Simulation summary

Task: estimate the DFT-LDA result for Cs2MnS2 in Ibam.
Answer: net magnetization 1.00 μB/atom

Q: What does DFT (PBEsol) give for intermetallic Mn2Fe2PtNi3 in Amm2 (-0.5% strain applied along the [100] axis)?
A: The net magnetization is 1.71 μB/atom.

Task: estimate the DFT (PBEsol) result for intermetallic TaNbCo4 in R-3m (uniaxially strained by -3% along [1-100], zero transverse strain).
Answer: net magnetization 0.00 μB/atom

Q: What does r2SCAN meta-GGA give for the barium vanadium tantalum oxide Ba2VTaO6 in P4/mmm?
A: The net magnetization is 0.19 μB/atom.

Task: estimate the DFT (PBEsol) result for the sodium iron cadmium arsenide Na2FeCdAs2 in P-4m2 (AFM stacking of FM (001) layers).
Answer: net magnetization 0.00 μB/atom

Q: What does DFT (PBEsol) give for intermetallic CoFe in Cmm2 (under biaxial strain of +4.5% in the (010) plane, other dimensions fixed)?
A: The net magnetization is 2.18 μB/atom.
As measured, unstrained CoFe (CsCl type (B2), Pm-3m) has a saturation moment per atom of 2.35 μB (atomically ordered).

Task: estimate the PBE+U result for the scandium manganese oxide Sc3MnO6 in Cmc2_1.
Answer: net magnetization 0.00 μB/atom

Q: What does DFT (PBEsol) give for dicesium chromium tetrachloride in I4/mmm ((001) biaxial strain, ε = +2%)?
A: The net magnetization is 0.57 μB/atom.

Task: estimate the DFT (PBE) result for the dysprosium scandium telluride DyScTe2 in R-3m.
Answer: net magnetization 1.08 μB/atom

Task: estimate the PBE+U result for the calcium iron rhenium oxide Ca4Fe6ReO16 in Fmm2.
Answer: net magnetization 0.04 μB/atom

Q: What does PW91 give for intermetallic Fe3CoPt3Ni5 in Pmm2 ((001) biaxial strain, ε = +2%)?
A: The net magnetization is 1.22 μB/atom.

Q: What does LAK give for Co6GeSi5 in Pmm2?
A: The net magnetization is 0.34 μB/atom.

Task: estimate the DFT (PBE) result for a sheet of Fe2SbPSe6.
Answer: net magnetization 0.20 μB/atom

Task: estimate the r2SCAN+rVV10 result for H4MnO2Br2 in C2/m (uniaxially strained by +3% along [010], zero transverse strain) (remark: not the ground state).
Answer: net magnetization 0.56 μB/atom

Q: What does DFT (PBEsol) give for V3Sb2Se3 in P-62m?
A: The net magnetization is 0.46 μB/atom.

Q: What does r2SCAN meta-GGA give for iron orthovanadate in F222 (at the lattice parameters of FeNbO4)?
A: The net magnetization is 0.00 μB/atom.

Task: estimate the r2SCAN meta-GGA result for the cesium potassium vanadium fluoride CsKVF5 in C2/m.
Answer: net magnetization 0.00 μB/atom

Q: What does DFT (PBE) give for intermetallic AlMoCo6 in P-6m2 ((11-20) biaxial strain, ε = +0.8%)?
A: The net magnetization is 0.62 μB/atom.

Task: estimate the RPBE result for intermetallic MnFe2CoNi8 in Pmm2.
Answer: net magnetization 1.32 μB/atom

Q: What does DFT (PBEsol) give for a freestanding sheet of VSeTe (-1% in-plane biaxial strain)?
A: The net magnetization is 0.33 μB/atom.

Task: estimate the DFT (PBE) result for intermetallic MnFeNi in Fmm2.
Answer: net magnetization 0.00 μB/atom

Q: What does DFT (PBEsol) give for CaCu5-type LaCo5 ((0001) biaxial strain, ε = -2%)?
A: The net magnetization is 1.14 μB/atom.
Measurements on unstrained LaCo5 (CaCu5 type, P6/mmm) find a saturation moment per atom of 1.18 μB.

Task: estimate the DFT (PBEsol) result for GdTiGe in I4/mmm.
Answer: net magnetization 2.86 μB/atom
Experimentally, it has a saturation moment per atom of 2.333 μB (polycrystal, 10 K, saturation magnetisation).

Task: estimate the optB88-vdW result for the tungsten chromium telluride WCrTe4 in P-6m2 (remark: doubtful: the run may have ended in a false, metastable or unconverged electronic or spin state).
Answer: net magnetization 0.34 μB/atom